Computed values

Gd(NO3)(OH)2 [P21] was studied in DFT-LDA, where its ΔE$_{f}$ equals -1.85 eV atom⁻¹.
Sr$_{2}$CuO$_{2}$Cl$_{2}$ [I4/mmm, no. 139] was studied in RPBE (remark: it relaxed far from the starting structure), where its magnetization M equals 0.00 Bohr magnetons per atom.
In experiments on AgGaSe2 (I-42d), the bulk modulus is 65 GPa (chalcopyrite). chalcopyrite AgGaSe$_{2}$ was studied in r²SCANh, where its bulk elastic modulus equals 58 GPa.
In the lab, SmS (Fm-3m) shows a band gap of 0.2 eV (semiconducting, 4f-5d separation). rock-salt SmS (4f electrons treated as valence) was studied in PBE0, where its theoretical energy band gap equals 0.67 eV.
In experiments on CsCl (Pm-3m), the shear modulus is 9.91 GPa (CsCl structure, polycrystal, 298 K, Voigt-Reuss-Hill average of single-crystal constants, from single-crystal elastic constants), the Young's modulus is 25 GPa (cubic, polycrystal, 293 K), the Poisson's ratio is 0.27 (cubic, 293 K, polycrystal average from single-crystal data), the C11 is 36.6 GPa and the C12 is 9.2 GPa (cesium chloride). α-CsCl [Pm$\bar{3}$m, no. 221] was studied in r²SCANh, where its shear modulus of a randomly oriented polycrystal equals 10.9 GPa, its tensile modulus (isotropic) equals 27.3 GPa, its orientation-averaged Poisson's ratio equals 0.254, its elastic stiffness coefficient c$_{11}$ equals 37.4 GPa, its elastic stiffness coefficient c$_{12}$ equals 9.0 GPa and its elastic stiffness coefficient c$_{13}$ equals 9.0 GPa.
In the lab, TiH2 (Fm-3m) shows a formation enthalpy of -130.3 kJ/mol (reaction calorimetry with H2 gas at 323 K). Within optB88-vdW, fluorite-type TiH$_{2}$ is found to have a ΔE$_{f}$ of -0.53 eV atom⁻¹.
Experiment gives Zr5Si3 (P63/mcm) a volume of 18.71 Å³/atom (diffraction). Within DFT (PBEsol), Mn5Si3-type Zr$_{5}$Si$_{3}$ [P6$_{3}$/mcm, no. 193] is found to have an atomic volume of 18.8 Å^3/atom.
In the lab, YGa2 (P6/mmm) shows a volume of 21.05 Å³/atom (diffraction). Within LAK, YGa$_{2}$ [P6/mmm, no. 191] is found to have an atomic volume of 21.6 Å^3/atom.
Measurements on InSb (F-43m) find a bulk modulus of 47.4 GPa (zincblende). zinc-blende InSb [F-43m] was studied in B3LYP, where its bulk elastic modulus equals 37 GPa.
In the lab, Sb2S3 (Pnma) shows a static permittivity of 180 (stibnite, along c, 298 K, at 1 kHz). Within PBE0, stibnite Sb$_{2}$S$_{3}$ is found to have an ε$_{s}$ of 80.6.
Nb$_{2}$CAs MAX phase was studied in r²SCAN+D4 (remark: the same as without the splitting, since it is a metal in r²SCAN+D4), where its maximum phonon frequency at Γ with the non-analytical term correction equals 604 cm⁻¹.
Experiment gives NiCr2O4 (Fd-3m) a volume of 10.24 Å³/atom (302 K, diffraction). cubic NiCr$_{2}$O$_{4}$ was studied in revPBE, where its atomic volume equals 10.6 Å^3/atom.
Experimentally, YbS (Fm-3m) has a bulk modulus of 72 GPa (298 K). NaCl-type YbS was studied in vdW-DF-cx, where its bulk elastic modulus equals 70 GPa.
ErPO4 [I41/amd] was studied in r²SCAN0 (remark: the highest polar mode's), where its ν$_{TO}$(Γ) equals 1105 cm⁻¹.
In the lab, ZnCr2Se4 (Fd-3m) shows a = 10.497 Å (spinel). Within BLYP, spinel ZnCr$_{2}$Se$_{4}$ is found to have a unit-cell edge length a of 10.801 Å.
In experiments on VBO3 (R-3c), the saturation moment per atom is 0.362 μB (single crystal, static magnetisation). calcite-type VBO$_{3}$ was studied in r²SCAN+D4, where its magnetization M equals 0.40 Bohr magnetons per atom.
pyrite-type CoSe$_{2}$ was studied in revPBE+D3, where its magnetization M equals 0.26 Bohr magnetons per atom.
epsilon-FeSi [P213] was studied in revTPSS, where its spin magnetic moment of Fe equals 0.00 Bohr magnetons.
Within B3LYP, fluorite-type LaH$_{2}$ [Fm$\bar{3}$m, no. 225] is found to have a magnetization M of 0.00 Bohr magnetons per atom.
In the lab, PbTe (Fm-3m) shows a = 6.462 Å (298 K). Within RPBE, rock-salt PbTe is found to have a unit-cell edge length a of 6.655 Å.
Experimentally, ZrN (Fm-3m) has a = 4.567 Å (NaCl type). Within revTPSS, rock-salt ZrN [Fm-3m] is found to have a unit-cell edge length a of 4.581 Å.
Within r²SCAN+rVV10, baghdadite (Ca$_{3}$ZrSi$_{2}$O$_{9}$) is found to have a ΔE$_{f}$ of -3.45 eV atom⁻¹.
When SrGeO3 (C2/c) is measured, the volume is 15.91 Å³/atom (293 K, diffraction). Within BLYP, cubic perovskite SrGeO$_{3}$ is found to have an atomic volume of 11.8 Å^3/atom.
Experimentally, Rh2S3 (Pbcn) has a formation enthalpy of -243 kJ/mol, or -0.504 eV/atom (orthorhombic, 298 K). Rh$_{2}$S$_{3}$ [Pbcn, no. 60] was studied in HSE06+D3, where its ΔE$_{f}$ equals -0.79 eV atom⁻¹.
When NdIr2 (Fd-3m) is measured, the formation enthalpy is -203 kJ/mol (give or take 0.016, by direct synthesis calorimetry). Within r²SCAN, corrected for spin-orbit coupling, C15 NdIr$_{2}$ is found to have a ΔE$_{f}$ of -0.80 eV atom⁻¹.
Within RPBE, Bi2I4O13 [P212121] (remark: it relaxed far from the starting structure) is found to have a theoretical minimum direct energy gap of 3.21 eV.
Within r²SCAN0, BaNd2CuO5 [P4/mbm] (remark: 4f moments left out) is found to have a spin magnetic moment of Cu of 0.73 Bohr magnetons.
C15 YFe$_{2}$ (geometry: r2SCAN) was studied in RPA, where its ΔE$_{f}$ equals -0.05 eV atom⁻¹.
When CsSCN (Pnma) is measured, the volume is 26.31 Å³/atom (diffraction). CsSCN [Pnma, no. 62] was studied in BLYP (remark: it relaxed far from the starting structure), where its atomic volume equals 35.6 Å^3/atom.
tetragonal YPO$_{4}$ was studied in DFT (r2SCAN), where its ΔE$_{f}$ equals -3.30 eV atom⁻¹.
In the lab, AgGaO2 (Pna21) shows a volume of 13.59 Å³/atom (293 K, diffraction). α-AgGaO2 [R-3m] was studied in optB88-vdW, where its atomic volume equals 12.3 Å^3/atom.
In the lab, K2Au2SnS4 (P-1) shows a volume of 26.85 Å³/atom (diffraction). Within HSE06+D3, K2Au2SnS4 [P-1] is found to have an atomic volume of 25.5 Å^3/atom.